DFT results

Crystal, Symmetry, Case, Theory, Result, experiment
orthorhombic Mn5Ga3, Cmmm, -, DFT-r2SCAN, maximum atomic magnetic moment μ_max 3.54 μ_B; magnetization 0.00 T; magnitude of the spin polarization at the Fermi level 0.00 %; energy change from FM to the most stable non-FM ordering -62 meV per magnetic atom, -
rhombohedral MgFe2O4, R-3m, -, r2SCAN+U+rVV10, cell volume per atom 11.1 Å³ per atom, MgFe2O4 (P4122): volume = 9.98 Å³/atom (diffraction)
rhombohedral MgCu4P2, R-3m, -, DFT-r2SCAN, heat of formation -0.21 eV per atom, -
tetragonal Fe4AlSi3, P4/mmm, "(113) surface plane, spin-unpolarized", DFT-r2SCAN, surface energy γ 2.73 J/m², -
monoclinic CsLaTaNbO7, Cm, -, DFT-r2SCAN, bulk modulus B0 74 GPa, -
orthorhombic Cs3Li2CuTe3, Cmme, -, DFT-HSE06, theoretical direct band gap 2.99 eV; theoretical band gap with SOC 2.66 eV, -
half-Heusler HfIrAs, F-43m, -, DFT-r2SCAN, heat of formation -1.02 eV per atom, -
hexagonal Sr3RhPt2Sn3, P-62m, (20-21) surface plane, DFT-r2SCAN, surface energy γ 0.82 J/m², -
tetragonal Ta2W3Ni4, I4mm, -, DFT-r2SCAN, net transport spin polarization along the majority-spin direction 0.00 %; lowest plasma frequency ωp along any direction 2.49 eV; max. eigenvalue of the ωp tensor 3.39 eV; resistivity–mean free path product 18.5 10⁻¹⁶ Ω m²; best-axis ρλ product 15.1 10⁻¹⁶ Ω m²; (ρλ)_max (worst axis) 33.6 10⁻¹⁶ Ω m², -
Ba5SrMg2Si4O16, P2/c, -, DFT-r2SCAN, optical dielectric constant calculated with r2SCAN 3.22, -
monoclinic GaAl5O9, Cc, -, DFT-r2SCAN, bulk modulus B0 253 GPa, -
cubic Cu4In4PTe7, F-43m, -, DFT-r2SCAN, density ρ 5.86 g/cm3; ΔE vs. competing phases 40 meV atom⁻¹; cohesive energy Ec 3.09 eV per atom; total DOS at the Fermi energy 0.35 per eV per atom, -